DFT results

r2SCAN meta-GGA run on tetragonal ordered Hf0.5Zr0.5C (P4/mmm), uniaxial [001] strain of -3.6% finished: electronic density of states near the Fermi level (within about 0.2 eV) = 0.116 states/eV per atom, energy difference ΔE with respect to the unstrained lattice = 27.12 meV per atom, axial stress under uniaxial loading (tensile positive) = -19.87 GPa
CHGNet 0.3.0 (machine-learned potential) run on monoclinic LiAgO2 (C2/m), external pressure of 10 GPa finished: volume per atom = 9.9 Å³ per atom
MACE-MPA-0 (machine-learned potential) run on monoclinic PbHg3Se2Te2 (Cm) finished: formation energy per atom = -0.21 eV atom⁻¹
DFT-LDA run on tetragonal CSi5 (I-4m2) finished: electronic density of states near the Fermi level (within about 0.2 eV) = 0.061 states/eV per atom
PET-OMAD-S (machine-learned potential) run on B82 Ni2In, external pressure of 2 GPa finished: volume per atom = 13.3 Å³ per atom [experiment: Ni2In (P63/mmc) at ambient pressure: volume = 12.97 Å³/atom (diffraction)]
rev-vdW-DF2 run on cubic Ba2CaOsO6 (Fm-3m) finished: net magnetic moment μ = 0.18 μB per atom
GLLB-SC run on monoclinic YGa3N4 (Pc), same cell size and shape as InGa3N4 finished: calculated band-gap energy = 3.33 eV
GGA-PBEsol run on zinc-blende GaP (F-43m) finished: me* = 0.30 m_e [experiment: electron mass = 0.34 m_e (minimum on [100] axis, liquid-helium temperature)]
GGA-PBE run on α-quartz SiO2, external pressure of 1.5 GPa (remark: doubtful) finished: harmonic average of the effective mass of holes over crystal directions = 3.188 m_e
r2SCAN meta-GGA run on monoclinic Pt5RuGe2Si (Pm), under biaxial strain of +2% in the (100) plane finished: calculated band-gap energy = 0.00 eV
PET-MAD-S 1.6 (machine-learned potential) run on rhombohedral KScO2 (R-3m), uniaxial [1-100] strain of -3% finished: minimum optical phonon frequency ω_min at the Γ point (imaginary modes negative) = 122.3 cm^-1
PET-OMat-S (machine-learned potential) run on monoclinic ScNbNi2 (Pm), uniaxial [100] strain of -2.4% finished: volume per atom = 15.3 Å³ per atom
DFT-LDA run on rhombohedral AgCrSe2 (R3m), treated as non-magnetic (remark: doubtful: it includes the strain energy of another functional's geometry) finished: energy difference ΔE relative to the ferromagnetically initialised solution = 596.2 meV per Cr atom
GGA-PBEsol run on monoclinic Fe2Co2BC (Pm), uniaxial [100] strain of +3% finished: a-axis lattice constant = 4.486 Å, lattice constant b = 2.815 Å, lattice parameter c = 4.399 Å, density ρ = 7.544 g/cm³, mean NN distance = 1.890 Å, minimum first-shell distance around C = 1.867 Å
PET-OMat-S (machine-learned potential) run on rhombohedral CaTlScN2 (R3m) finished: minimum optical phonon frequency ω_min at the Γ point (imaginary modes negative) = 92.06 cm^-1
rVV10 run on hexagonal ordered W0.5Mo0.5STe (P-6m2), uniaxial [1-100] strain of -4.5% finished: energy difference ΔE with respect to the unstrained lattice = 23.64 meV per atom, axial stress under uniaxial loading (tensile positive) = -7.527 GPa
PET-OMAD-S+D3(BJ) (machine-learned potential) run on monoclinic ordered Ge0.75Si0.25O2 (C2/m), uniaxial [001] strain of -0.8% finished: volume per atom = 8.9 Å³ per atom
GGA-PBEsol run on rhombohedral Zn7S4Se3 (R3m) finished: volume per atom = 20.6 Å³ per atom
HSE06@PBE run on rhombohedral ordered Al1.5Ga0.5O3 (R3), under biaxial strain of -1% in the (0001) plane finished: calculated band-gap energy = 6.86 eV [experiment: Al1.5Ga0.5O3 (alloy, R-3c): band gap = 7.88 eV (film, XPS energy-loss onset)]
GGA-PBE run on SnGe2Si3N8 (Pm), +2% uniaxial strain along [010] finished: energy difference ΔE with respect to the unstrained lattice = 5.244 meV per atom, axial stress under uniaxial loading (tensile positive) = 6.956 GPa
GGA-PBEsol run on A15 Nb3Al (Pm-3n) finished: electronic density of states near the Fermi level (within about 0.2 eV) = 1.464 states/eV per atom
GGA-PBEsol run on body-centered cubic Mo finished: electronic density of states near the Fermi level (within about 0.2 eV) = 0.626 states/eV per atom, average band velocity magnitude at EF = 7.923 10⁵ m/s, Hill shear modulus = 125.1 GPa, polycrystalline Young's modulus (Hill) = 326.4 GPa, C11 = 488.0 GPa, C12 = 173.1 GPa [experiment: shear modulus = 123 GPa (bcc), Young's modulus = 325 GPa (bcc, 298 K), C11 = 464.8 GPa (bcc, 298 K), C12 = 176 GPa (bcc, single crystal, 298 K)]
PET-OMAD-S (machine-learned potential) run on In4AsSb3 (P-4m2) finished: volume per atom = 32.9 Å³ per atom
DFT-LDA run on β-SiBr4 finished: me* = 0.77 m_e